Simulation summary

Crystal & Symmetry & Case & Theory & Remark & Result & measured \\
\hline
orthorhombic AlRu₂Sc₂ & Immm, no. 71 & +1.6% biaxial strain in the (001) plane & PBEsol & - & volume 17.5 Å³/atom & - \\
cubic NO₂ & Im3̄, no. 204 & at 3 GPa & HSE06+D3 & - & volume 11.2 Å³/atom & NO2 (Im-3) at ambient pressure: volume = 12.94 Å³/atom (100 K, diffraction) \\
rhombohedral ordered Ga₀.₂₅Al₀.₇₅N & R3m, no. 160 & - & HSE06 & - & calculated band gap 4.19 eV & Ga0.25Al0.75N (alloy, P63mc): band gap = 5.2 eV (film, doped, 295 K, photoluminescence) \\
tetragonal Cd₃Co₂Ni & P4/mmm, no. 123 & - & PBEsol+SOC & - & net magnetic moment 0.30 μB/atom & - \\
Zn4OTe3 & P-43m & +1.5% biaxial strain in the (001) plane & AM05 & - & volume 23.5 Å³/atom & - \\
monoclinic As₃BiLa₆Sb₂ & C2, no. 5 & - & PET-OMat-S (machine-learned potential) & - & formation energy -1.35 eV/atom & - \\
C40 CrSi₂ & - & -0.5% biaxial strain in the (0001) plane & PET-OMat-S (machine-learned potential) & - & volume 11.8 Å³/atom & unstrained CrSi2 (P6422): volume = 12.02 Å³/atom (diffraction) \\
tetragonal CoMn₂Zn & P4mm, no. 99 & at 10 GPa & PBEsol & doubtful; without LO-TO splitting & highest zone-center phonon frequency 290 cm-1 & - \\
tetragonal AlBTaTi₂ & P4/mmm, no. 123 & - & HSEsol & - & bulk modulus 170 GPa & - \\
monoclinic ordered InAs₀.₂Sb₀.₈ & Cm, no. 8 & - & HSE06 & - & calculated band gap 0.21 eV & - \\
hexagonal BGaInP₃ & P6₃mc, no. 186 & -1% biaxial strain in the (0001) plane & PBEsol & - & volume 18.4 Å³/atom & - \\
orthorhombic IrNiW₂ & Pmm2, no. 25 & - & HSE06 & - & lowest optical phonon at the zone centre (negative if imaginary) 83.47 cm⁻¹ & - \\
Ga2AlNP2 & Imm2 & - & PBEsol & - & formation energy -0.45 eV/atom & - \\
triclinic In₂S₂Te₂Zn & P1, no. 1 & - & r2SCAN & - & volume 29.2 Å³/atom & - \\
tetragonal Ga₂MoTi₃ & P4/mmm, no. 123 & - & PBEsol & - & bulk modulus 143 GPa & - \\
trigonal Br₆ScSnTl & P312, no. 149 & +1.5% uniaxial strain along [1-100] & HSE06 & - & calculated band gap 3.52 eV & - \\